Computed values

According to DFT-r2SCAN, Ba5SrZn6 in Cmmm has an average volume of barium atoms by Bader partitioning of 31.1 Å3, an average volume of strontium atoms by Bader partitioning of 23.1 Å3 and an average volume of zinc atoms by Bader partitioning of 36.5 Å3. According to DFT-r2SCAN, trigonal HfNb<sub>3</sub>Co<sub>8</sub> in P3m1 has an average volume of hafnium atoms by Bader partitioning of 13.1 Å3, an average volume of niobium atoms by Bader partitioning of 14.5 Å3 and an average volume of cobalt atoms by Bader partitioning of 12.7 Å3. At the DFT-r2SCAN level, orthorhombic La<sub>2</sub>CuAl<sub>3</sub> in Fmmm shows a La 5d electron count per atom (filled states) of 2.2, an occupied La 5d band centre relative to E<sub>F</sub> of -1.77 eV, a La 4f electron count per atom (filled states) of 0.1, an occupied La 4f band centre relative to E<sub>F</sub> of -1.32 eV, a Cu 3d electron count per atom (filled states) of 9.7 and an occupied Cu 3d band centre relative to E<sub>F</sub> of -2.90 eV. At the r2SCAN+rVV10 level, C3H3N3S3 in P-1 shows a mean atomic volume of 13.2 Å³ per atom. In experiments on it, the volume is 13.68 Å³/atom (diffraction). At the DFT-r2SCAN level, monoclinic CsKNi(CN)<sub>4</sub> in C2/c shows a Pugh's ratio B/G of 2.60, a speed of longitudinal sound waves of 3.00 km/s, a v<sub>t</sub> of 1.51 km/s, an average acoustic velocity of 1.70 km/s, a Θ<sub>D</sub> of 188 K and a κ<sub>L</sub>,min of 0.46 W m⁻¹ K⁻¹. At the DFT-r2SCAN level, Li3Zr4F19 in P-1 shows a density of states effective mass for electrons of 13 m0, a CB effective density of states at room temperature of 1.2e+21 per cm³, a gap to the next-higher conduction band of 0.04 eV, a hole effective mass m<sub>h</sub>* of 5.8 m0, a hole DOS effective mass of 11 m0 and an effective DOS N<sub>v</sub> (T = 300 K) of 8.7e+20 per cm³. At the DFT-HSE06 level, orthorhombic Cs<sub>2</sub>Pd<sub>3</sub>(P<sub>2</sub>O<sub>7</sub>)<sub>2</sub> in Cmc2<sub>1</sub> shows a calculated direct gap E<sub>g</sub>^dir of 3.60 eV and a calculated electronic band gap E<sub>g</sub> with SOC included of 3.55 eV. According to r2SCAN+rVV10, triclinic C<sub>8</sub>H<sub>14</sub>CdO<sub>12</sub> in P-1 has an O 2p electron count per atom (filled states) of 4.8 and a centre of gravity of the occupied O 2p states with respect to the top of the valence band of -3.17 eV. At the DFT-r2SCAN level, orthorhombic NbFeB<sub>2</sub> in Pnma shows a C<sub>44</sub> of 214 GPa, a C<sub>55</sub> of 152 GPa and a C<sub>66</sub> of 216 GPa. At the r2SCAN+rVV10 shifted to the HSE06 gap level, triclinic C<sub>6</sub>H<sub>10</sub>N<sub>18</sub>O<sub>2</sub> in P-1 shows a direct absorption onset at α = 1 μm⁻¹ of 4.04 eV, a calculated absorption onset energy minus bandgap of 0.05 eV, a direct absorption onset at α = 10 μm⁻¹ of 4.38 eV, a direct contribution to the absorption coefficient at 589 nm of 0.00 per μm and a η<sub>max</sub> of an ideal 0.5 μm thick solar cell (direct transitions only) of 0.0 %. According to r2SCAN+rVV10, tetragonal YCoB in P4/nmm has an orbital-resolved DOS at E<sub>F</sub> for Y 4d (eV⁻¹ per Y atom) of 0.69, an orbital-resolved DOS at E<sub>F</sub> for Co 3d (eV⁻¹ per Co atom) of 0.36 and an orbital-resolved DOS at E<sub>F</sub> for B 2p (eV⁻¹ per B atom) of 0.15. At the DFT-r2SCAN level, tetragonal BaPt<sub>2</sub>ZnAl in I-4m2 shows a DOS(E<sub>F</sub>) (with SOC) of 0.41 per eV per atom. According to r2SCAN+rVV10 shifted to the HSE06 gap, tetragonal Tl<sub>2</sub>NbSCl<sub>5</sub> in I4mm has an ordinary refractive index at 589 nm of 2.31 and a refractive index n<sub>c</sub> at 589 nm of 2.49. At the DFT-r2SCAN level, recoil-free γ-ray resonance absorption by ruthenium-99 in cubic Nb<sub>6</sub>RuPd in Pm-3 shows a chemical isomer shift of Ru relative to ruthenium metal of 0.16 mm/s and an electric quadrupole interaction parameter eQV_zz for ruthenium of 0.00 mm/s. According to DFT-r2SCAN, cubic RbTe<sub>2</sub>O<sub>6</sub> in Fd-3m has a plasmonic quality factor −ε<sub>1</sub>/ε<sub>2</sub> at 633 nm of 0.62, a solar absorptance of an opaque sample of 64 %, a visible transmittance T<sub>vis</sub> at a film thickness of 10 nm of 96 % and a mean imaginary part of the interband dielectric function from 800 to 2500 nm of 11. According to DFT-r2SCAN, tetragonal ordered Mg<sub>0.5</sub>Zn<sub>0.5</sub>Pd in P4/mmm has a ρλ along the worst axis of 14.2 ×10⁻¹⁶ Ω m².